Computed values

When RuRhCo2 in P3m1 (-0.75% biaxial strain in the (0001) plane) is calculated with GGA-PBE, the density of states within about 0.2 eV of the Fermi level is 1.027 states/eV per atom, the mean Fermi velocity is 3.714 10⁵ m/s, the spin polarisation near the Fermi level is -10.25 % and the largest spin moment on one atom is 1.766 μB.

When hexagonal K3Sb is calculated with SevenNet-l3i5 (machine-learned potential), the volume is 44.0 Å³/atom. In the lab, K3Sb (P63/mmc) shows a volume of 42.02 Å³/atom (diffraction).

We ran PBE+D3(BJ) on TiSSe in P-3m1 and found that its bulk modulus is 45 GPa.

When NaLiTa2S6 in R3 is calculated with GGA-PBE (remark: doubtful), the static permittivity is 63.8.

When MgBi2 in P6/mmm is calculated with GGA-PBE, the density is 8.029 g/cm³, the mean distance to the nearest neighbour is 3.278 Å, the lattice constant a is 5.651 Å, the lattice constant c is 3.308 Å and the mean distance from the Mg site to its 14 nearest neighbours is 3.608 Å.

When Ta3Ti2C5 in C2/m (-0.75% uniaxial strain along [010]) is calculated with r²SCAN, the lattice constant a is 9.882 Å, the lattice constant b is 4.390 Å, the lattice constant c is 6.987 Å, the density is 10.82 g/cm³, the mean distance to the nearest neighbour is 2.187 Å and the shortest distance from Ta to its first shell of neighbours is 2.193 Å.

We ran vdW-DF on NbTiS4 in P-6m2 (remark: doubtful: it includes the strain energy of another functional's geometry) and found that its energy of formation is -1.26 eV/atom.

We ran r²SCAN on A15 Nb3Al in Pm-3n and found that its volume is 17.4 Å³/atom.